Ta3Ti2W3 [Immm], -0.8% uniaxial strain along [001] by HISS => computed VBM–CBM gap 0.00 eV
Mo3HfC2N2 [C2/m] by DFT (r2SCAN) => computed VBM–CBM gap 0.00 eV
CdCu2GeTe4 [P1] by hybrid DFT (HSE06) => computed VBM–CBM gap 0.00 eV
Zn2Rh4TiMg [P4/mmm], applied [100]–[001] shear of +2.4% by DFT (PBEsol) => computed VBM–CBM gap 0.00 eV
Zr3SSe5 [Cm] by rev-vdW-DF2 => computed VBM–CBM gap 0.25 eV
SnZnCuAgSe4 [P1] by DFT (PBEsol) => computed VBM–CBM gap 0.00 eV [measured: SnZnCuAgSe4 (alloy, I-4): band gap = 1.12 eV (film)]
Pt6Hf2C [Fm-3m] by hybrid DFT (HSE06) => computed VBM–CBM gap 0.00 eV
ordered Sn0.5Si6.5Pb [P-42m] by hybrid DFT (HSE06) => computed VBM–CBM gap 0.23 eV